[PET-OMat-S (machine-learned potential)] tetragonal Ge2SeS (P4/mmm, tetragonal): VRH shear modulus G = 34.30 GPa, Young's modulus E in the Hill approximation = 88.17 GPa, second-order elastic constant C11 = 110.9 GPa, second-order elastic constant C12 = 70.25 GPa, second-order elastic constant C13 = 23.40 GPa, second-order elastic constant C33 = 160.4 GPa
[vdW-DF-cx] half-Heusler LiMgBi (F-43m, cubic): VRH shear modulus G = 21.78 GPa, Young's modulus E in the Hill approximation = 53.07 GPa, second-order elastic constant C11 = 55.52 GPa, second-order elastic constant C12 = 19.33 GPa, second-order elastic constant C44 = 24.65 GPa
[PET-OMat-S (machine-learned potential)] Mn2Fe3Pd7 (Fmmm) (remark: not the ground state): VRH shear modulus G = 52.78 GPa, Young's modulus E in the Hill approximation = 140.0 GPa, Poisson's ratio (Hill) = 0.327, isotropic aggregate VP = 4.594 km s⁻¹, transverse acoustic velocity vT in polycrystalline form = 2.330 km s⁻¹, elastic Debye temperature θD = 318.5 K
[PET-OMat-S (machine-learned potential)] BaMnGe2 (I4/mmm): VRH shear modulus G = 20.10 GPa, Young's modulus E in the Hill approximation = 51.75 GPa, Poisson's ratio (Hill) = 0.287, isotropic aggregate VP = 3.438 km s⁻¹, transverse acoustic velocity vT in polycrystalline form = 1.879 km s⁻¹, elastic Debye temperature θD = 214.5 K
[PBE+D3(BJ)] 4H-SnS2 (P63mc): VRH shear modulus G = 23.50 GPa, Young's modulus E in the Hill approximation = 57.74 GPa, second-order elastic constant C11 = 125.8 GPa, second-order elastic constant C12 = 32.66 GPa, second-order elastic constant C13 = 12.34 GPa
[SevenNet-l3i5 (machine-learned potential)] tetragonal potassium lanthanum ruthenium oxide (KLaRu2O6) (P4/mmm, tetragonal): VRH shear modulus G = 58.66 GPa, Young's modulus E in the Hill approximation = 157.6 GPa, second-order elastic constant C11 = 270.5 GPa, second-order elastic constant C12 = 93.32 GPa, second-order elastic constant C13 = 132.4 GPa, second-order elastic constant C33 = 251.1 GPa
[MACE-MPA-0 (machine-learned potential)] rhombohedral AgSbTi2O6 (R3, rhombohedral): VRH shear modulus G = 12.87 GPa, Young's modulus E in the Hill approximation = 34.48 GPa, second-order elastic constant C11 = 144.6 GPa, second-order elastic constant C12 = 53.19 GPa, second-order elastic constant C13 = 16.71 GPa, second-order elastic constant C33 = 18.02 GPa
[r²SCAN] tetragonal Hg5S3Se2 (I-4m2, tetragonal): VRH shear modulus G = 13.93 GPa, Young's modulus E in the Hill approximation = 38.53 GPa, second-order elastic constant C11 = 79.92 GPa, second-order elastic constant C12 = 35.69 GPa, second-order elastic constant C13 = 49.96 GPa, second-order elastic constant C33 = 63.70 GPa
[PET-MAD-S 1.6 (machine-learned potential)] Pb3Si5Ge8 (Pmm2): VRH shear modulus G = 32.35 GPa, Young's modulus E in the Hill approximation = 82.53 GPa, Poisson's ratio (Hill) = 0.276, isotropic aggregate VP = 4.327 km s⁻¹, transverse acoustic velocity vT in polycrystalline form = 2.409 km s⁻¹, elastic Debye temperature θD = 273.1 K
[PET-OMat-S (machine-learned potential)] W2Ir3Co3 (Amm2): VRH shear modulus G = 157.3 GPa, Young's modulus E in the Hill approximation = 401.6 GPa, Poisson's ratio (Hill) = 0.276, isotropic aggregate VP = 5.408 km s⁻¹, transverse acoustic velocity vT in polycrystalline form = 3.008 km s⁻¹, elastic Debye temperature θD = 420.1 K
[GGA-PBE] diamond cubic Si (Fd-3m): VRH shear modulus G = 61.53 GPa, Young's modulus E in the Hill approximation = 149.6 GPa, second-order elastic constant C11 = 149.7 GPa, second-order elastic constant C44 = 74.19 GPa, transverse acoustic velocity vT in polycrystalline form = 5.237 km s⁻¹ [experiment: shear modulus = 64.1 GPa, Young's modulus = 169 GPa (diamond, 298 K, in the (111) plane), C11 = 165.7 GPa (diamond cubic, single crystal, 300 K, picosecond acoustics phonon imaging), C44 = 79.6 GPa (diamond, single crystal, pure), transverse speed of sound = 5845 m/s (diamond, 298 K)]
[PET-MAD-S 1.6 (machine-learned potential)] orthorhombic intermetallic AlAgCu (Imma, orthorhombic): VRH shear modulus G = 34.75 GPa, Young's modulus E in the Hill approximation = 93.26 GPa